First-principles data

titanium orthosilicate [P321, No. 150], Ga substitutional on Si (GaSi), sublattice concentration 1/6 by MACE-MPA-0 (machine-learned potential) => substitution energy E_sub 4.4 eV
CsCl-type LiPd(110), thickness t = 6.2 Å by DFT (PBEsol) => ⟨d_NN⟩ 2.497 Å, z_max − z_min of the slab's atomic positions 4.568 Å, shortest nearest-neighbor distance 2.433 Å
ordered Sr3.5Ca0.5InBi [Fmm2, No. 42] by r2SCAN meta-GGA => N(E) within ~0.4 eV of E_F 0.630 states/eV per atom, alloy formation enthalpy from the P4mm parent compounds Ca4InBi and Sr4InBi -12.95 meV per atom
ordered InSe0.5S0.5 [P3m1, No. 156], 2D sheet, number of layers: 2 by HSE06@PBE (remark: doubtful) => ionization potential 6.1 eV
Mg2PdZn [Fm-3m, No. 225] by MACE-MPA-0 (machine-learned potential) => ΔE_f -0.4 eV per atom
SrH2 [Fm-3m], (111) surface, 10.2 Å film by PET-OMAD-S (machine-learned potential) => E_surf 0.4 J/m2
HgPbPt10Si2 [Pmmm, No. 47], neutral Si-site vacancy (VSi), 28-atom supercell by DFT (PBE) => N(E) within ~0.4 eV of E_F 0.625 states/eV per atom
copper zinc germanium selenide [I-4, No. 82] by r2SCAN meta-GGA => computed largest E_g near the Fermi energy 0.384 eV, computed E_gap (HOMO-LUMO) 0.384 eV [expt.: band gap 1.38 eV (powder, diffuse reflectance)]
ordered W0.5Mo0.5SSe [P-3m1, No. 164], Nb substitutional on W (NbW), sublattice concentration 1/6 by vdW-DF-C09 (remark: doubtful: it includes the strain energy of another functional's geometry) => substitution energy E_sub -1.1 eV
ordered Sb2Se0.5S0.5Te2 [Pm, No. 6] by PET-MAD-S 1.6 (machine-learned potential) => compression modulus 20 GPa
zirconium nitride(10-10) [P63/mmc, No. 194], thickness t = 5.5 Å by revPBE (remark: doubtful: it includes the strain energy of another functional's geometry) => E_surf 1.5 J/m2
CsH6KMn(110) [F-43m, No. 216], thickness t = 6.0 Å by DFT (PBEsol) => ionization potential 5.0 eV
CuPt-type In0.5Ga0.5P(11-20), thickness t = 6.1 Å by DFT (PBEsol) => ionization potential 5.3 eV
dicobalt silicide(001) [Pnma, No. 62], thickness t = 13.9 Å by DFT (PBEsol) => E_surf 2.6 J/m2
Heusler AlCu2Zr [Fm-3m, No. 225] by DFT (PBEsol) => lattice constant a 6.169 Å, crystallographic density D_x 6.941 g/cm^3, ⟨d_NN⟩ 2.671 Å, shortest nearest-neighbor distance 2.671 Å [expt.: a = 6.215 Å (Cu2MnAl type)]
titanium arsenide [P63/mmc, No. 194], neutral As-site vacancy (VAs) (site 2 of 2), 32-atom supercell by DFT (PBEsol) => average outward displacement of the defect's nearest neighbors 0.103 Å, maximum atomic displacement in the host lattice 0.117 Å
B4PN3 [P-43m], neutral P-on-N antisite, 64-atom cell by GFN1-xTB (tight binding) => computed largest E_g near the Fermi energy 4.145 eV, computed E_gap (HOMO-LUMO) 4.145 eV
ordered MgS0.5Se0.5(11-20) [R-3m, No. 166], thickness t = 5.6 Å by MACE-MPA-0 (machine-learned potential) => E_surf 0.8 J/m2
GeO2, (001) film, about 7 Å thick, with Hf for the outermost Ge by SCAN => CBM depth below vacuum 2.2 eV
HfNi, (001)-oriented film, ~8 Å thick, outermost Hf replaced by Ti by DFT-LDA => N(E) within ~0.2 eV of E_F 1.085 states/eV per atom
C2NiY(010) [Amm2, No. 38], thickness t = 9.0 Å by r2SCAN meta-GGA => E_surf 2.3 J/m2
rock-salt AgCl [Fm-3m], (001) surface, 16.3 Å film by DFT (PBEsol) => ionization potential 5.4 eV [expt.: AgCl (Fm-3m): ionisation energy 6 eV (photoemission threshold)]
rock-salt titanium carbide by DFT (PBEsol) => crystallographic density D_x 5.021 g/cm^3, ⟨d_NN⟩ 2.147 Å, average nearest-neighbor distance around C (CN = 6) 2.147 Å [expt.: density 4.93 g/cm³ (cubic, 293 K)]
ordered CdI0.75Br0.75Cl0.5, 2D sheet by r2SCAN meta-GGA (remark: doubtful: the cell and its end members may not have kept one structure) => mixing energy relative to isostructural Cd2I3Cl and Cd2Br3Cl sheets 1.090 meV per atom